{"formula": "WGeSi(110) surface", "sg": "I4mm", "case": "t_film = 6.9 Å", "xc": "DFT (LDA)", "work function Φ [eV]": 4.62}
{"formula": "intermetallic NbW(100) surface", "sg": "Cmmm", "case": "t_film = 6.4 Å", "xc": "DFT-PBEsol", "density of states within about 0.2 eV of the Fermi energy [states/eV per atom]": 1.819}
{"formula": "SnTe2", "sg": "Pa-3", "case": "(001) surface, 14.9 Å film", "xc": "DFT-PBEsol", "average nearest-neighbor distance ⟨dNN⟩ [angstrom]": 2.826, "slab thickness between the outermost nuclei [angstrom]": 12.54, "shortest interatomic distance d_min [angstrom]": 2.752}
{"formula": "HfTeS2", "case": "point defect Bi_{Te} in a sheet, Bi doping level: 25%", "xc": "DFT-PBE", "remark": "doubtful", "work function Φ [eV]": 4.61}
{"formula": "anatase-type tin dioxide(110) surface", "case": "t_film = 5.7 Å", "xc": "HSE06@PBE", "electron affinity [eV]": 4.99, "experimental value": "SnO2 (P42/mnm): electron affinity 4.8 eV"}
{"formula": "intermetallic FeCoNi", "case": "(100) film, ~12 Å slab cut parallel to the {0001} planes of the hexagonal parent structure", "xc": "DFT-PBEsol", "work function Φ [eV]": 5.20}
{"formula": "alpha-tungsten(111) surface", "case": "t_film = 12.9 Å", "xc": "DFT (LDA)", "work function Φ [eV]": 4.43, "experimental value": "work function 4.38 eV ((111) face, thermionic)"}
{"formula": "intermetallic BaCd11", "sg": "I4_1/amd", "case": "point defect Ag_{Cd} (site 2 of 3), substituted fraction x = 1/22", "xc": "DFT-PBEsol", "ΔE_sub [eV]": 0.06}
{"formula": "cesium tin(IV) iodide (Cs2SnI6)", "sg": "Fm-3m", "case": "(111) facet, t_film = 20.0 Å", "xc": "DFT-PBEsol", "electron affinity [eV]": 5.46}
{"formula": "NaLiNb2O6", "sg": "R3", "xc": "DFT-PBEsol", "unit-cell parameter a [angstrom]": 5.274, "cell parameter along the c axis [angstrom]": 14.83, "theoretical density [g/cm3]": 4.346, "average nearest-neighbor distance ⟨dNN⟩ [angstrom]": 1.962, "mean bond length at the Nb site for 3-fold coordination [angstrom]": 1.889}
{"formula": "ordered Mg0.5Zn0.5Se(11-20) surface", "sg": "R3m", "case": "t_film = 8.2 Å", "xc": "DFT (LDA)", "remark": "doubtful: it includes the strain energy of another functional's geometry", "surface formation energy [J/m^2]": 0.52}
{"formula": "intermetallic PdAu", "case": "(11-20) film, around 7 Å thick, {110} surface in the parent cubic setting", "xc": "DFT-PBE", "unit-cell parameter a [angstrom]": 4.933, "unit-cell parameter b [angstrom]": 4.975, "average nearest-neighbor distance ⟨dNN⟩ [angstrom]": 2.782, "height difference Δz between the highest and lowest atoms [angstrom]": 5.741}
{"formula": "platinum nickel silicide PtNiSi2", "sg": "Pmn2_1", "xc": "DFT-PBE", "density of states within about 0.2 eV of the Fermi energy [states/eV per atom]": 0.279}
{"formula": "diniobium carbide (Nb2C)", "sg": "P-3m1", "case": "(10-10) facet, t_film = 16.3 Å", "xc": "DFT-PBE", "density of states within about 0.2 eV of the Fermi energy [states/eV per atom]": 0.630}
{"formula": "CoAgCu2", "sg": "P-6m2", "case": "(11-20) surface, 3.9 Å film", "xc": "DFT-PBEsol", "magnetization M [μB/atom]": 0.45}
{"formula": "molybdenum ruthenium nitride MoRuN2", "sg": "P6_3/mmc", "case": "neutral point defect V_{Mo}, 32-site supercell, all Δμ = 0 relative to the elemental phases", "xc": "rSCAN", "remark": "doubtful: it includes the strain energy of another functional's geometry", "formation enthalpy [eV]": 0.91}
{"formula": "SiGe5C2", "sg": "P-42m", "xc": "DFT-PBE", "mean atomic volume [Å³/atom]": 17.2}
{"formula": "ordered InTe0.5Se0.5", "case": "sheet", "xc": "DFT-PBEsol", "computed E_gap [eV]": 1.50}
{"formula": "intermetallic Ti2Ga", "case": "(10-10) film, ≈8 Å thick, Ga → Ag substitution at the outermost Ga sites", "xc": "DFT-PBEsol", "density of states within about 0.2 eV of the Fermi energy [states/eV per atom]": 1.452}
{"formula": "In3P2As", "sg": "P-3m1", "xc": "GFN1-xTB (tight binding)", "second-order elastic constant C44 [GPa]": 93.17, "Hill-averaged Poisson ratio": 0.301}
{"formula": "V2CAs MAX phase(11-20) surface", "case": "t_film = 4.6 Å", "xc": "DFT-r2SCAN", "surface formation energy [J/m^2]": 2.30}
{"formula": "D019 Ir3W", "sg": "P6_3/mmc", "xc": "DFT-r2SCAN", "mean atomic volume [Å³/atom]": 14.5, "experimental value": "volume 14.35 Å³/atom (diffraction)"}
{"formula": "Rb2S", "case": "(111) film, about 9 Å thick, with K for the outermost Rb", "xc": "PBEsol+SOC", "VBM depth below vacuum [eV]": 3.34}
{"formula": "rutile-type silica(001) surface", "case": "t_film = 6.7 Å", "xc": "DFT-PBE", "electron affinity [eV]": 4.37, "experimental value": "SiO2 (phase not stated): electron affinity 0.9 eV"}
{"formula": "L10 VIr(110) surface", "case": "t_film = 7.7 Å", "xc": "DFT-r2SCAN", "work function Φ [eV]": 4.88}
{"formula": "carbon (C)", "case": "point defect F_{C} in a sheet, substituted fraction x = 1/32", "xc": "DFT-HSE06", "VBM depth below vacuum [eV]": 4.64}
{"formula": "cadmium manganese telluride Cd2Mn3Te5", "sg": "Cm", "case": "point defect Se_{Te} (site 4 of 5), substituted fraction x = 1/15", "xc": "DFT-PBEsol", "remark": "not the ground state", "unit-cell parameter a [angstrom]": 7.761, "unit-cell parameter b [angstrom]": 4.480, "cell parameter along the c axis [angstrom]": 18.26, "avg. dopant–NN distance (4 neighbors) [angstrom]": 2.577, "relative change in volume per atom [%]": -1.523}
{"formula": "chalcopyrite silver gallium selenide(110) surface", "case": "t_film = 8.6 Å", "xc": "DFT-PBE", "computed lowest direct bandgap [eV]": 1.346, "experimental value": "bulk AgGaSe2 (I-42d): band gap 1.83 eV"}
{"formula": "ordered PtGe0.5Si0.5(010) surface", "sg": "P2_1/m", "case": "t_film = 7.4 Å", "xc": "rSCAN", "computed E_gap [eV]": 0.00}
{"formula": "ordered Ga0.5Al0.5", "sg": "Pm", "case": "neutral point defect V_{Ga} (next to 5 Al and 7 Ga), 32-atom host supercell, Ga-rich regime", "xc": "DFT-r2SCAN", "formation enthalpy [eV]": -0.02}
{"formula": "As4P3I3", "sg": "Cm", "case": "sheet, 2 layers", "xc": "PBE+D3(BJ)", "computed E_gap [eV]": 0.00}
{"formula": "cadmium metastannate (CdSnO3)", "sg": "C2/m", "xc": "DFT-PBE", "arithmetic mean of the Voigt and Reuss shear moduli [GPa]": 48.56, "aggregate Young's modulus Y (VRH) [GPa]": 122.9, "maximum zone-centre phonon frequency ω_max of the modelled cell [cm⁻¹]": 660.8, "Hill-averaged Poisson ratio": 0.266, "vL (polycrystal) [km/s]": 4.810, "shear sound speed (polycrystalline) [km/s]": 2.717, "experimental value": "CdSnO3 (perovskite structure, Pnma): longitudinal speed of sound 6.33 km/s (polycrystal), transverse speed of sound 3.38 km/s (polycrystal)"}